Q: What does MACE-MPA-0+D3(BJ) (machine-learned potential) give for 4H-GaSe (+1% [11-20] uniaxial strain)?
A: The volume per atom is 24.8 Å3/atom.
Measurements on unstrained GaSe (P63mc) find a volume of 24.41 Å³/atom (diffraction).

Q: What does WC give for CsSnCl2Br perovskite in P4/mmm ((001) in-plane biaxial strain of +1%)?
A: The computed band gap is 0.55 eV.
Experiment gives unstrained CsSnCl2Br (alloy, Pm-3m) a band gap of 2.42 eV (diffuse reflectance).